First-principles data

Formula  Space group  Case  Method  Remark  Result  measured
B₂NP  P4̄m2  (110) plane strained biaxially by +1.5%  PET-OMat-S (machine-learned potential)  without LO-TO splitting  highest optical phonon frequency at Γ 931 1/cm  -
TeS2  P-3m1  +1.5% biaxial strain in the (0001) plane  r²SCAN+D3(BJ)  -  a-axis lattice constant 3.846 Å; unit-cell parameter c 5.797 Å; ρ 4.286 g/cm³; avg. NN distance rNN 2.691 Å; d_min(Te–first shell) 2.691 Å; longest Te–neighbour distance in the first coordination sphere 2.691 Å  -
PtSi₂V₂  P4/mbm  lattice fixed to that of PtNi₂Si₂  HSEsol+SOC  -  calculated bandgap energy 0.0 eV  -
Te₄W₃  P6₃/m  +3% axial strain along [11̄00] at fixed cross-section  r2SCAN meta-GGA  -  lowest optical phonon frequency at Γ (imaginary shown as negative) 36.66 1/cm  -
1T-SiTe2  P-3m1  -  DFT-LDA  -  volume 26 Å3/atom  -
MgSSeSr  R3m  -  HSE06 hybrid DFT  -  calculated minimum direct band gap 3.638 eV  -
RuSi₃Sr  I4mm  -  DFT (PBEsol)  -  elastic stiffness constant C33 180.9 GPa; elastic stiffness constant C44 53.89 GPa; isotropically averaged Drude plasma energy 4.337 eV; intraband plasma energy for polarisation parallel to the basal plane 4.553 eV; ωp ∥ c 3.870 eV; orientation-averaged ρλ product 15.15 10⁻¹⁶ Ω m²  -
HfNb₂  Cmcm  lattice fixed to that of TiNb₂  PET-MAD-S 1.6 (machine-learned potential)  -  lowest optical phonon frequency at Γ (imaginary shown as negative) 68.60 1/cm  -
AlAsO₆Sr₂  Fm3̄m  -  M11-L  -  calculated bandgap energy 1.9 eV  -
CuHfIr  Cmcm  (010) plane strained biaxially by -0.8%  DFT (PBEsol)  -  N(E) within ~0.2 eV of EF 0.561 states/eV per atom; energy difference ΔE with respect to the unstrained lattice 1.878 meV/atom; avg. in-plane stress (+ = tension) -2.431 GPa  -
B₂CoLaNi  I4̄m2  -  SevenNet-0 (machine-learned potential)  -  E_f -0.5 eV per atom  -
Br₆CsGeSc  P312  2 GPa  r2SCAN meta-GGA  -  a-axis lattice constant 7.115 Å; unit-cell parameter c 6.985 Å; ρ 3.958 g/cm³; avg. NN distance rNN 2.740 Å; d_min(Br–first shell) 2.642 Å; longest Br–neighbour distance in the first coordination sphere 2.761 Å  -
Fe₂MnTi₃  P4/mmm  8 GPa  HSE06 hybrid DFT  -  calculated bandgap energy 0.0 eV  -
Ba₂O₆ScTa  Amm2  lattice fixed to that of ScPb₂TaO₆  DFT-LDA  -  calculated minimum direct band gap 1.020 eV  unstrained Ba2O6ScTa (Fm-3m): band gap = 4.66 eV (powder, diffuse reflectance)
BP₂Ti₆  P6̄2m  -  MACE-MPA-0 (machine-learned potential)  -  B0 165 GPa  -
AuZr₃  P4/mmm  lattice fixed to that of Nb₃Au  TPSS  -  calculated bandgap energy 0.0 eV  unstrained AuZr3 (Pm-3n): band gap = 0 eV (a metal, no gap)
Al₄Pt  I4/mmm  -  DFT-LDA  -  N(E) within ~0.2 eV of EF 0.340 states/eV per atom  -
F  R3̄m  1 GPa  HSE06+D3  doubtful: two programs disagree under rVV10  calculated bandgap energy 5.9 eV  -
BiCdP  C2  lattice fixed to that of CdSbP  r2SCAN meta-GGA  -  avg. NN distance rNN 2.492 Å; mean Bi-site bond distance (CN = 4) 2.908 Å  -
NiCuTe  F-43m  -  r²SCAN+rVV10  -  volume 16 Å3/atom  -
Ga2O3  Pbcn  +1% uniaxial strain along [001]  MACE-MPA-0 (machine-learned potential)  -  volume 10 Å3/atom  unstrained Ga2O3 (C2/m): volume = 10.44 Å³/atom (273 K, diffraction)
AgCuGa₂Se₄  I4̄2m  lattice fixed to that of AgCuAl₂Se₄  HISS+SOC  -  calculated minimum direct band gap 1.258 eV  -
PbSiSn  P3̄m1  -  DFT (PBEsol)  -  B0 41 GPa  -
Mg₃STe₂  Cc  (001) plane strained biaxially by +0.75%  r2SCAN meta-GGA  -  energy difference ΔE with respect to the unstrained lattice 0.839 meV/atom; avg. in-plane stress (+ = tension) 0.601 GPa  -
Ga₂SSe₂  Imm2  -  PBEsol+D3  -  E_f -0.7 eV per atom  -
HfSn3SSe7  P3m1  -2.4% biaxial strain in the (0001) plane  TASK  -  calculated minimum direct band gap 1.606 eV  -
AsIn₄NSb₂  Pmm2  -  HSE06 hybrid DFT  -  calculated bandgap energy 0.0 eV  -
InGa3P2Sb2  Pm  -3% uniaxial strain along [100]  r2SCAN meta-GGA  -  lowest optical phonon frequency at Γ (imaginary shown as negative) 17.39 1/cm  -
Cu₂Pt₃  R3̄m  4 GPa  DFT (PBEsol)  -  lowest optical phonon frequency at Γ (imaginary shown as negative) 48.34 1/cm  -
LaSn  Cmcm  -  HSE06 hybrid DFT  without LO-TO splitting  highest optical phonon frequency at Γ 148 1/cm  -
Mg3CdO4  P3m1  -  vdW-DF3-opt1  -  conduction-band effective mass 0.33 mₑ  -
YAg  Pm-3m  -  DFT (PBEsol)  -  volume 23 Å3/atom  volume = 23.70 Å³/atom (diffraction)